Simulation summary

[DD-r2SCANH with spin-orbit coupling] AgMgF3 in R-3c: excess of the least direct gap over the band gap by DD-r2SCANH = 0.39 eV
[r2SCAN+rVV10] Mg2P2Se6 in R-3: energy of formation = -0.73 eV per atom
[r2SCAN+rVV10] alpha-P4S7: net moment = 0.00 μB per atom
[r2SCAN] Ca2Ir2Ga in Immm: energy of formation = -0.64 eV per atom
[r2SCAN] CrAu5 in Cmmm: largest atomic moment = 3.83 μB, magnetisation = 0.00 T, size of the spin polarisation at Fermi level = 0.00 %, lead of parallel spins over the best other order = -30 meV per magnetic atom
[r2SCANh] Cd2ZnSe3 in Imm2: calculated band gap = 1.75 eV [experimental value: Cd2ZnSe3 (alloy, P63mc): band gap 1.99 eV (295 K, photoluminescence)]
[r2SCAN] YbAgAl2 in R-3m: net moment = 0.00 μB per atom
[r2SCAN (on a learned potential's structures, which DFT didn't relax again where its forces were small, with any size correction from that potential's own relaxations)] Ra7Co6O19 in C2/m (remark: here with no correction for the supercell's size): migration barrier for O by vacancies along the easiest path = 0.80 eV
[r2SCAN] Ti3Cu4 in I4/mmm: energy of formation = -0.14 eV per atom [experimental value: formation enthalpy -68 kJ/mol (calorimetry)]
[r2SCAN] Cu5Al5Pb2 in Cmmm: volume = 16.9 Å³ per atom
[r2SCAN+rVV10] CuAu-type In0.5Ga0.5As: shear modulus = 36 GPa, Young's modulus = 92 GPa
[PBEsol] ZrPdSi in Pnma, (210)-oriented surface: work function = 4.33 eV
[r2SCAN+rVV10] Ti3PdZn2 in P4mm: volume = 15.3 Å³ per atom
[r2SCAN] Mg2NbN3 in C2/c: energy of formation = -1.24 eV per atom
[r2SCAN] Nb5Ga13 in Cmmm: volume = 15.9 Å³ per atom [experimental value: volume 15.99 Å³/atom (diffraction)]
[r2SCAN] Mg8AgBe7Si16P32 in I-4: energy of formation = -0.41 eV per atom
[r2SCAN] La6CoSn2 in Fm-3m: net moment = 0.00 μB per atom
[r2SCAN] GaSe in Pnnm: net moment = 0.00 μB per atom
[RPBE] CePt2B in P6_222, (11-21)-oriented surface: adsorption energy of H by RPBE = -0.45 eV
[r2SCAN] FeCo4Ga in P3m1, (10-12)-oriented surface, slab: large: adsorption energy of H by r2SCAN = -0.69 eV, adsorption energy of S by r2SCAN = -2.395 eV, adsorption energy of H less that of S by r2SCAN = 1.71 eV
[r2SCAN] La2Hg3O6 in R-3c: shear modulus = 12 GPa, Young's modulus = 33 GPa
[HSE06] Ba4TiIrO8 in Cmmm: calculated least direct gap = 1.40 eV
[r2SCAN] Cr3Ni7 in C2/m, (20-1) surface: surface energy = 2.56 J/m²
[HSE06] GaRuO4 in P2_1/c: calculated band gap = 1.71 eV
[r2SCAN] La6WO12 in R-3: density = 6.59 g/cm³, energy above competing phases = -14 meV/atom, cohesive energy = 6.96 eV/atom
[r2SCAN+rVV10] BaCuBr3 in Pnma: bulk modulus = 28 GPa
[RPBE] hcp Y in P6_3/mmc, (0001)-oriented surface: adsorption energy of H by RPBE = -0.95 eV, adsorption energy of S by RPBE = -3.40 eV, adsorption energy of H less that of S by RPBE = 2.44 eV
[r2SCAN] Hf2IrN2 in I4/mmm: volume = 14.9 Å³ per atom
[HSE06 with spin-orbit coupling where it matters, averaged at 300 K, over all directions] Cu2MgSiSe4 in Pmn2_1: mean hole mass in HSE06 = 0.76 mₑ
[r2SCAN] scheelite ScVO4: electronic permittivity by r2SCAN = 5.55
[r2SCAN] CaBe2Ge2-type LaNi2As2, (111)-oriented surface, no spin: work function = 3.97 eV
[r2SCAN] ilmenite-type LiAsO3 in R-3: bulk modulus = 105 GPa